Calculated properties

compound & space group & system & experiment & functional & remark & volume [Å³ per atom] \\
\hline
Se$_{10}$Ta$_{3}$V & Amm2, orthorhombic & 0.5 GPa & - & PET-OMat-S+D3(BJ) (machine-learned potential) & - & 30.7 \\
Ag4 Na4 S1 Se1 Te2 & I4mm, no. 107 & - & - & PET-OMat-S+D3(BJ) (machine-learned potential) & - & 22.2 \\
As$_{2}$GaIn$_{4}$P$_{3}$ & R3m, rhombohedral & (0001) plane strained biaxially by -1.2% & - & PET-MAD-S 1.6 (machine-learned potential) & - & 25.2 \\
Al$_{8}$Cu$_{2}$IrNi$_{5}$ & Cmmm, orthorhombic & under uniaxial strain of -2.4% in the [100] direction & - & PET-OMat-S (machine-learned potential) & - & 12.5 \\
AgCuSe & P4/nmm, tetragonal & - & AgCuSe (Pmmn): volume = 17.57 Å³/atom (diffraction) & PBEsol & - & 16.9 \\
GeSi3O8 & C2 & +1.5% biaxial strain in the (001) plane & - & rigid-ion Morse (force field) & - & 15.1 \\
C$_{4}$GeSi$_{6}$Sn & P1, triclinic & (001) plane strained biaxially by +0.5% & - & PBEsol & doubtful: it relaxed to a cell whose proportions differ from the given one's by over 8% & 13.6 \\
GaO$_{3}$Sc & Pnma, orthorhombic & under uniaxial strain of +1.5% in the [001] direction & - & PET-MAD-S 1.6 (machine-learned potential) & - & 10.1 \\
GeN$_{4}$SiZn$_{2}$ & P2$_{1}$, monoclinic & (001) plane strained biaxially by +0.5% & - & PBE & - & 11.3 \\
TaNbAsP & Imm2 & - & - & PBE & - & 16.8 \\
Gd2Pt3Si2 & Pbam & - & - & PBE+U & - & 18.3 \\
CoRuSi$_{4}$ & P4/mmm, tetragonal & 8 GPa & - & MACE-MPA-0 (machine-learned potential) & - & 13.3 \\
S$_{5}$Te$_{3}$W$_{4}$ & Cm, monoclinic & (100) plane strained biaxially by -1.2% & - & PBE+D3(BJ) & - & 19.7 \\
AgCuPdSn & F$\bar{4}$3m, cubic & - & - & LDA & - & 15.5 \\
AgHgIn$_{6}$ & P$\bar{6}$m2, hexagonal & (0001) plane strained biaxially by -1.5% & - & PBEsol & - & 23.5 \\
Al$_{2}$AsP & P3m1, trigonal & - & - & r2SCAN & - & 21.6 \\